Measurements on RbAg3Se2 (C2/m) find a volume of 24.75 Å³/atom (diffraction). Calculations on RbAg3Se2 (C2/m) with r2SCAN yield a volume of 25.1 A^3/atom. Calculations on CsCoFeO4 (P63) (transition: Curie) with PBE force theorem, Monte Carlo yield a force-theorem Curie point of 1906 K. With r2SCAN, we obtain for Ni₉Zn₇B₄ (#8) an occupied Ni d-state mismatch relative to palladium of 0.23 eV. Calculations on KTlCr₂Se₄ (#10) (transition: Curie) with PBE force theorem yield a Weiss constant θ from force-theorem Jij of 231 K, a magnon bandwidth W (force theorem) of 62 meV and a spin-wave stiffness D from the magnetic force theorem of 109 meV Å². Calculations on Gd₆AuBi₂ (#189) with r2SCAN yield a magnetization M of 5.34 μB per atom. Calculations on KCa₂(HPO₄)(H₂PO₄)₃·2H₂O (#1) with diffusion Monte Carlo on cohesion (with LDA's fixed nodes) yield a cohesive energy E_coh from diffusion quantum Monte Carlo of 4.60 eV/atom. With r2SCAN, we obtain for TiNiAs (Pnma) a density of 7.38 g cm⁻³, a cohesive energy (E_coh) of 4.89 eV/atom and an electronic density of states at the Fermi level N(EF) of 0.65 per eV per atom. Calculations on TiNi₂Cu (#59) with r2SCAN yield a formation energy from the elements of -0.33 eV/atom. With r2SCAN, we obtain for Na3TaO4 (C2/c) a volume of 11.9 A^3/atom. With PBE, we obtain for BaB2O3F2 (P31m) a volume of 11.3 A^3/atom. Calculations on NaSrBi (#62) with r2SCAN+rVV10 yield a theoretical minimum direct band gap of 0.90 eV. Calculations on TiCoB (Pnma) with r2SCAN yield a bulk modulus B of 242 GPa.